AlFeB2O6 (R-3) by r2SCAN+rVV10 (remark: not the ground state) -> volume 8.4 Å³/atom
Sc3FeO (Pm-3m), -1% biaxial strain in the (111) plane by r2SCAN+rVV10 -> volume 16.1 Å³/atom
NbNi6Sn (P4/mmm) by PET-OMat-S (machine-learned potential) -> volume 12.7 Å³/atom
Hf1 O8 Si1 Sn2 (C2/m, monoclinic) by DFT (r2SCAN) -> volume 11.0 Å³/atom
Ag2B2SSe3 (C2) by DFT (r2SCAN) -> volume 18.3 Å³/atom
intermetallic Ta3Cu (P4/mmm, tetragonal) by PET-OMat-S (machine-learned potential) -> volume 16.7 Å³/atom
Ga3B4P7 (I-4m2), at 1.5 GPa by MACE-MPA-0 (machine-learned potential) -> volume 14.7 Å³/atom
intermetallic HfZrRuZn (I4/mmm, tetragonal) by PET-MAD-S 1.6 (machine-learned potential) -> volume 17.6 Å³/atom
BaHfSe3 (barium hafnium selenide) (P-1, triclinic) by optPBE-vdW -> volume 29.3 Å³/atom
FeMn3B2 (iron manganese boride) (Fmm2, orthorhombic), biaxial ε_∥ = +1%, (001) plane by PET-OMat-S (machine-learned potential) -> volume 8.9 Å³/atom
LuTi2InC (lutetium titanium indium carbide) (P4/mmm, tetragonal) by DFT (LDA) -> volume 16.3 Å³/atom
AlSe (aluminum selenide) (Pnnm, orthorhombic) by DFT (r2SCAN) -> volume 26.7 Å³/atom
γ-Ge3N4 (Fd-3m), +2% uniaxial strain along [001] by DFT-PBEsol -> volume 10.0 Å³/atom
TiNbMoN3 (Cm) by DFT-PBEsol -> volume 10.0 Å³/atom
intermetallic Li2Ga (Cmcm, orthorhombic), uniaxially strained by -1% along [010] by hybrid DFT (HSE06) -> volume 15.3 Å³/atom; vs observed: unstrained Li2Ga (Cmcm): volume = 15.83 Å³/atom (diffraction)
V3InO6 (vanadium indium oxide) (R3, rhombohedral) by DFT (r2SCAN) -> volume 10.7 Å³/atom
N1 O2 (P-1, triclinic) by optB86b-vdW -> volume 12.8 Å³/atom; vs observed: N1 O2 (P21/c): volume = 13.54 Å³/atom (228 K, diffraction)
BaSrZr2O6 (barium strontium zirconium oxide) (I-42m, tetragonal) by vdW-DF3-opt1 -> volume 14.3 Å³/atom
CdZnSe2 (P-4m2), -2% biaxial strain in the (001) plane by DFT-PBEsol -> volume 24.7 Å³/atom
In3Al2As5 (indium aluminum arsenide) (R3m, rhombohedral), 1 GPa by SevenNet-l3i5+D3(BJ) (machine-learned potential) -> volume 25.8 Å³/atom
ScPd2Cu (I4/mmm) by HISS+SOC -> volume 15.3 Å³/atom
Y4Rh4PbSi3 (yttrium rhodium lead silicide) (I4mm, tetragonal) by PET-MAD-S 1.6 (machine-learned potential) -> volume 20.0 Å³/atom
Sr2Ag4AlPbGe2 (C2) by DFT (r2SCAN) -> volume 22.9 Å³/atom
KTaF6 (Fm-3m) by DFT (r2SCAN) -> volume 23.6 Å³/atom